trigonal Ni₃RuSi₂ [P3̄m1, No. 164] was studied in GGA-PBEsol, where its theoretical band gap equals 0.00 eV.
orthorhombic F₂HP [P2₁2₁2₁, No. 19] (under biaxial strain of -2% in the (001) plane) was studied in PBE0@PBE, where its theoretical band gap equals 4.75 eV.
Within revPBE, orthorhombic KLuO₆Zr₂ [Pmm2, No. 25] is found to have a theoretical band gap of 3.88 eV.
hexagonal AcCl₃ [P6₃/m, No. 176] (at the lattice parameters of AcBr₃) was studied in HSE, where its theoretical band gap equals 6.35 eV.
W3MoS2Se6 [Pm] was studied in GLLB-SC, where its theoretical band gap equals 1.29 eV.
As measured, unstrained Ba2NbO6Y (Fm-3m) has a band gap of 3.8 eV (powder, diffuse reflectance). Within HSE06@PBE, double perovskite Ba₂NbO₆Y (under biaxial strain of -0.5% in the (111) plane) is found to have a theoretical band gap of 4.82 eV.
Ta2MoReS8 [Cm] (+2.4% biaxial strain in the (100) plane) was studied in r²SCAN, where its theoretical band gap equals 0.00 eV.
cubic CdGa₄O₈Zn [F4̄3m, No. 216] was studied in HSE06@PBE, where its theoretical band gap equals 3.60 eV.